Simulation summary

HSE06 gives a neutral Ta-on-Ca antisite in CaTa2O6 (space group C2/m) (36-atom cell) a calculated widest band gap in the vicinity of the Fermi level of 5.365 eV and a calculated HOMO-LUMO energy gap ΔEHL of 0.000 eV. When undoped CaTa2O6 (phase not stated) is measured, the band gap is 4.0 eV. r2SCAN+rVV10 gives cadmium substituting for titanium (Cd_Ti) (site 2 of 2) in La4Ti3O12 (space group R-3, no. 148) (1 in 6) a calculated widest band gap in the vicinity of the Fermi level of 2.060 eV and a calculated HOMO-LUMO energy gap ΔEHL of 0.096 eV. Measurements on La4Ti3O12 (R-3) find an optical gap of 3.9 eV (at an unstated temperature, from a diffuse-reflectance Tauc plot, on a powder). HSE06 predicts that Ge8S3SeTe4 (space group P1, no. 1) has a calculated widest band gap in the vicinity of the Fermi level of 0.683 eV and a calculated HOMO-LUMO energy gap ΔEHL of 0.683 eV. HSE06 gives boron substituting for silicon (B_Si) in ilmenite-type ZnSiO3 (space group R-3, no. 148) (1 in 8) a calculated widest band gap in the vicinity of the Fermi level of 4.740 eV, a calculated HOMO-LUMO energy gap ΔEHL of 0.000 eV, a total magnetic moment per cell of 1 Bohr magnetons and a highest spin moment of any atom of 0.232 Bohr magnetons. r2SCAN+D3(BJ)-ATM+SOC predicts that cadmium substituting for gallium (Cd_Ga) in InGaAlSb3 (space group P2, no. 3) (1 in 4) has a calculated widest band gap in the vicinity of the Fermi level of 0.266 eV and a calculated HOMO-LUMO energy gap ΔEHL of 0.000 eV. HSE06 gives a neutral missing rubidium atom (v_Rb) (7-fold site) in Rb2FeI4 (space group P2_1, no. 4) (28-atom cell) (remark: doubtful) a calculated widest band gap in the vicinity of the Fermi level of 1.730 eV. PBEsol gives YSc2InN4 (space group C2/m, no. 12) a calculated widest band gap in the vicinity of the Fermi level of 0.693 eV and a calculated HOMO-LUMO energy gap ΔEHL of 0.693 eV. HSE06 predicts that K3MnH5 (space group I4/mcm) (remark: not the ground state) has a calculated widest band gap in the vicinity of the Fermi level of 3.725 eV, a calculated HOMO-LUMO energy gap ΔEHL of 3.725 eV and a highest spin moment of any atom of 3.757 Bohr magnetons. r2SCAN0 predicts that MgCoF5 (space group C2/c) (remark: not the ground state) has a calculated widest band gap in the vicinity of the Fermi level of 5.280 eV, a calculated HOMO-LUMO energy gap ΔEHL of 5.280 eV and a highest spin moment of any atom of 3.402 Bohr magnetons. HSE06 gives arsenic substituting for nitrogen (As_N) (site 5 of 6) in BaN6 (space group P2_1/m, no. 11) (1 in 48) a calculated widest band gap in the vicinity of the Fermi level of 4.039 eV and a calculated HOMO-LUMO energy gap ΔEHL of 4.039 eV. GW (G₀W₀@r2SCAN) predicts that Ga2AlP2As (space group Pmm2, no. 25) has a calculated widest band gap in the vicinity of the Fermi level of 1.927 eV and a calculated HOMO-LUMO energy gap ΔEHL of 1.927 eV. HSE06 gives iron substituting for lithium (Fe_Li) in ferroelectric LiTaO3 (1 in 8) (remark: doubtful: the moment doesn't fit the electron count, so bands are partly filled on this k-mesh) a calculated widest band gap in the vicinity of the Fermi level of 2.959 eV, a calculated HOMO-LUMO energy gap ΔEHL of 0.000 eV, a total magnetic moment per cell of 3.5 Bohr magnetons and a highest spin moment of any atom of 3.582 Bohr magnetons. Experimentally, undoped LiTaO3 (R3c) has a band gap of 4.7 eV. PBE0 predicts that CaGa4O7 (space group C2/c, no. 15) has a calculated widest band gap in the vicinity of the Fermi level of 5.194 eV and a calculated HOMO-LUMO energy gap ΔEHL of 5.194 eV. SCAN+rVV10 gives LiCu3TiTe4 (space group P-43m, no. 215) a calculated widest band gap in the vicinity of the Fermi level of 1.134 eV and a calculated HOMO-LUMO energy gap ΔEHL of 1.134 eV. When LiCu3TiTe4 (P-43m) is measured, the band gap is 1.34 eV (powder, diffuse reflectance). HSE06 gives Pb substituting for Li (site 1 of 2) in Li2MgMnF6 (space group R3) (1 in 8) a calculated widest band gap in the vicinity of the Fermi level of 3.167 eV, a calculated HOMO-LUMO energy gap ΔEHL of 1.979 eV, a total magnetic moment per cell of 19 Bohr magnetons and a highest spin moment of any atom of 4.436 Bohr magnetons. HSE06 gives a neutral missing antimony atom (v_Sb) in a sheet of Sb2Te5 (35-atom cell) a calculated widest band gap in the vicinity of the Fermi level of 1.018 eV and a calculated HOMO-LUMO energy gap ΔEHL of 0.000 eV. HISS gives SnB2O3F2 (space group P31m, no. 157) a calculated widest band gap in the vicinity of the Fermi level of 6.315 eV and a calculated HOMO-LUMO energy gap ΔEHL of 6.315 eV. As measured, SnB2O3F2 (P31m) has a band gap of 5.1 eV (powder, UV-vis reflectance). HSE06 gives Ga substituting for Si in Cu2ZnSiS4 (space group Pmn21) (1 in 4) a calculated widest band gap in the vicinity of the Fermi level of 2.519 eV and a calculated HOMO-LUMO energy gap ΔEHL of 0.000 eV. In experiments on undoped Cu2ZnSiS4 (orthorhombic, wurtzite-derived, Pmn21), the band gap is 3.04 eV. r2SCAN gives a neutral missing nitrogen atom (v_N) in InAl2NP2 (space group I-4m2, no. 119) (30-atom cell) (remark: doubtful: the moment doesn't fit the electron count, so bands are partly filled on this k-mesh) a calculated widest band gap in the vicinity of the Fermi level of 0.457 eV and a calculated HOMO-LUMO energy gap ΔEHL of 0.000 eV. mTASK predicts that In substituting for Cd in chalcopyrite CdSnAs2 (space group I-42d) (12.5% In) has a calculated widest band gap in the vicinity of the Fermi level of 0.229 eV and a calculated HOMO-LUMO energy gap ΔEHL of 0.000 eV. As measured, undoped CdSnAs2 (chalcopyrite, I-42d) has a band gap of 0.26 eV (298 K). TASK gives a neutral S vacancy (site 2 of 4) in a sheet of Hf3Ti2S4Se6 (30-atom cell) a calculated widest band gap in the vicinity of the Fermi level of 1.184 eV and a calculated HOMO-LUMO energy gap ΔEHL of 0.000 eV. PBEsol predicts that Pb substituting for Ba in BaSO4 (space group Pnma) (1 in 8) has a calculated widest band gap in the vicinity of the Fermi level of 5.192 eV and a calculated HOMO-LUMO energy gap ΔEHL of 5.192 eV. HSE06 gives Te substituting for P (site 5 of 5) in In5GaP5As (space group Cm) (1 in 15) a calculated widest band gap in the vicinity of the Fermi level of 1.065 eV and a calculated HOMO-LUMO energy gap ΔEHL of 0.000 eV. BEEF-vdW predicts that Ti4Pt4GeSi3 (space group R3m, no. 160) has a calculated widest band gap in the vicinity of the Fermi level of 0.855 eV and a calculated HOMO-LUMO energy gap ΔEHL of 0.855 eV. PBEsol predicts that H substituting for O in Ba2MgUO6 (space group Fm-3m) (1 in 18) has a calculated widest band gap in the vicinity of the Fermi level of 2.221 eV and a calculated HOMO-LUMO energy gap ΔEHL of 0.000 eV. SOGGA11-X predicts that In3Al4N7 (space group Imm2, no. 44) has a calculated widest band gap in the vicinity of the Fermi level of 3.836 eV and a calculated HOMO-LUMO energy gap ΔEHL of 3.836 eV. HSE06+D3(BJ) predicts that ZrSnS3Se (space group Cm, no. 8) has a calculated widest band gap in the vicinity of the Fermi level of 0.733 eV and a calculated HOMO-LUMO energy gap ΔEHL of 0.733 eV. HSE06 gives chromium substituting for niobium (Cr_Nb) in tetragonal KNbO3 (16.7% Cr) a calculated widest band gap in the vicinity of the Fermi level of 2.126 eV, a calculated HOMO-LUMO energy gap ΔEHL of 2.126 eV, a total magnetic moment per cell of 1 Bohr magnetons and a highest spin moment of any atom of 1.073 Bohr magnetons. HSE06 gives gold substituting for magnesium (Au_Mg) in Mg2ZrO4 (space group I4_1/amd, no. 141) (1 in 8) (remark: doubtful: a hybrid seldom loses a moment, so this one has probably kept a false state from its start) a calculated widest band gap in the vicinity of the Fermi level of 2.239 eV, a calculated HOMO-LUMO energy gap ΔEHL of 0.000 eV, a total magnetic moment per cell of 0.000 Bohr magnetons and a highest spin moment of any atom of 0.000 Bohr magnetons. HSE06+D3(BJ) predicts that Sn substituting for Bi in BiSeI (space group P21/m) (12.5% Sn) has a calculated widest band gap in the vicinity of the Fermi level of 0.947 eV and a calculated HOMO-LUMO energy gap ΔEHL of 0.000 eV. Measurements on undoped BiSeI (Pnma) find a band gap of 1.3 eV (experimental value quoted from Springer Materials). HSE06 gives a neutral missing cesium atom (v_Cs) (18-fold site) in ordered Cs1.5Li1.5As (space group R-3m, no. 166) (32-atom cell) a calculated widest band gap in the vicinity of the Fermi level of 1.457 eV, a total magnetic moment per cell of 1 Bohr magnetons and a highest spin moment of any atom of 0.079 Bohr magnetons. HSE06 predicts that calcium substituting for indium (Ca_In) in corundum-type In2O3 (1 in 16) has a calculated widest band gap in the vicinity of the Fermi level of 2.564 eV, a calculated HOMO-LUMO energy gap ΔEHL of 0.000 eV, a total magnetic moment per cell of 1 Bohr magnetons and a highest spin moment of any atom of 0.112 Bohr magnetons. Measurements on undoped In2O3 (corundum type, R-3c) find a band gap of 3.0 eV (approximate).